formula, space group, system, experiment, theory, remark, result
β-gallium nitride, -, "neutral Li_i defect, 32-atom cell", "undoped GaN (zincblende, F-43m): band gap 3.3 eV (0 K)", DFT-PBEsol, -, theoretical widest gap near the Fermi level 1.719 eV; theoretical gap between filled and empty levels 0.000 eV
Al2GaNP2 (11-20) surface, "P3m1, #156", 3.6 Å film, -, DFT-PBE, -, theoretical smallest direct gap 1.812 eV
MnTa (100) surface, "Cmmm, #65", 8.0 Å film, -, DFT-PBE, -, work function 3.57 eV
Ru5TiW4, "P4/mmm, #123", -, -, PBEsol+SOC, -, density of states within about 0.4 eV of the Fermi level 0.883 states/eV per atom
antimony selenide, "Pnma, #62", "atomically thin sheet, 3 layers", "Sb2Se3 (orthorhombic, Pbnm setting, Pnma): ionisation energy 5.13 eV ((100) face, XPS valence band edge and secondary electron cut-off)", rev-vdW-DF2, -, ionization energy 5.32 eV
ordered CdS0.2Te0.8, "Cm, #8", "Bi_Te defect (site 1 of 4), 1 in 12", -, PBE+D3, "doubtful: the moment doesn't fit the electron count, so bands are partly filled on this k-mesh", net spin moment of the cell 0.555 μB; largest spin moment on one atom 0.096 μB
GeMgSbY2, "Pmc21, #26", -, -, PW91, -, density of states within about 0.4 eV of the Fermi level 0.424 states/eV per atom
Al2CoPt2Ti, "Amm2, #38", "W_Ti defect, 1 in 6", -, DFT-PBE, -, density of states within about 0.4 eV of the Fermi level 0.699 states/eV per atom; spin polarisation near the Fermi level 2.35 %; net spin moment of the cell 2.515 μB; largest spin moment on one atom 0.464 μB
MnReS4, "P-1, #2", "atomically thin sheet, 2 layers", -, PBE+D3(BJ), doubtful, theoretical smallest direct gap 0.893 eV
ordered Sc0.5In0.5N (11-20) surface, "R-3m, #166", 8.1 Å film, -, DFT-PBEsol, -, ionization energy 3.99 eV
L12 Co3Ta (111) surface, "Pm-3m, #221", 10.4 Å film, -, RPBE, -, density of states within about 0.2 eV of the Fermi level 1.323 states/eV per atom
As2Ga3Sb, "Imm2, #44", -, -, DFT-PBEsol, doubtful: the gap is so narrow that the bands may be crossed or inverted, theoretical smallest direct gap 0.067 eV
B20 CoSi, P213, "(001) surface, 11.0 Å film", -, DFT-PBEsol, -, surface energy 2.27 J/m²
N4VZr3, "P4/mmm, #123", "Pb_V defect, 1 in 4", -, DFT (LDA), doubtful, net spin moment of the cell 1.484 μB
Ta3Ti, "Fm-3m, #225", "neutral v_Ti defect, 32-atom cell, Ti-rich", -, DFT-PBE, doubtful, formation energy 2.21 eV
MoNbSe2Te2, "P-6m2, #187", "vanadium at the Nb position, 25% V", -, PBE+D3(BJ), -, net spin moment of the cell 1.504 μB; largest spin moment on one atom 0.881 μB
PbSb2Te4, "R-3m, #166", "P_Te defect (3-fold site), 1 in 16", -, rev-vdW-DF2, -, theoretical widest gap near the Fermi level 0.353 eV; theoretical gap between filled and empty levels 0.000 eV
GeSiTi (110) surface, "F222, #22", 6.4 Å film, -, DFT (LDA), -, work function 4.76 eV
N2NaYZn, "I4mm, #107", -, -, DFT-PBE, without LO-TO splitting, highest zone-center phonon 775 cm⁻¹
ordered Sn0.5Ge0.5Se2, "C2/m, #12", "atomically thin sheet, 1 layer", -, DFT (LDA), -, electron affinity 5.55 eV
TiTaC, Imma, "(110) surface, 6.5 Å film", -, DFT-PBE, -, work function 3.95 eV
Ba2CoO4, Pnma, "neutral O vacancy (3-fold site), 28-atom cell", -, DFT-HSE06, not the ground state, theoretical gap between filled and empty levels 1.191 eV; net spin moment of the cell 18 μB; largest spin moment on one atom 3.033 μB
CuHfZr (100) surface, "I4mm, #107", 6.3 Å film, -, DFT-PBE, doubtful: it includes the strain energy of another functional's geometry, surface energy 2.14 J/m²
AlInGa6P2As6, Cm, -, -, GFN1-xTB (tight binding), -, bulk modulus 62 GPa
Cu2IN2Sc (11-20) surface, "P-6m2, #187", 4.8 Å film, -, DFT (LDA), doubtful: it includes the strain energy of another functional's geometry, surface energy 0.89 J/m²
ordered Ge1.5Si1.5N4, "Pm, #6", "S_N defect (site 7 of 8), 1 in 16", -, DFT-r2SCAN, -, theoretical widest gap near the Fermi level 2.916 eV; theoretical gap between filled and empty levels 0.000 eV
R8 Si, R-3, "As substituting for Si (site 1 of 2), 1 in 32", -, DFT-PBEsol, doubtful, substitution energy 0.39 eV
BiLaPb2, "P4/mmm, #123", -, -, MACE-MPA-0 (machine-learned potential), -, shear modulus (Hill average) 14.22 GPa; Young's modulus (Hill average) 38.96 GPa; highest zone-centre vibration of the computed cell 94.51 cm⁻¹; Poisson's ratio (Hill average) 0.370; longitudinal speed of sound in a polycrystal 2.603 km/s; transverse speed of sound in a polycrystal 1.182 km/s
AlBi3Ga2 (100) surface, "I-4m2, #119", 9.0 Å film, -, MACE-MPA-0 (machine-learned potential), -, surface energy 0.32 J/m²
Al4As2InP3, "R3m, #160", -, -, DFT-PBE, without LO-TO splitting, highest zone-center phonon 440 cm⁻¹
rutile TiO2, P42/mnm, "(100) surface, 9.2 Å film", "TiO2 (rutile, P42/mnm): mean surface energy 2.2 J/m² (calorimetry)", SevenNet-0+D3(BJ) (machine-learned potential), -, surface energy 1.00 J/m²
V2W2MoC3N2, Cm, -, -, DFT-r2SCAN, -, lattice constant a 12.12 Å; lattice constant b 2.857 Å; lattice constant c 5.634 Å; β of the conventional cell 95.22 °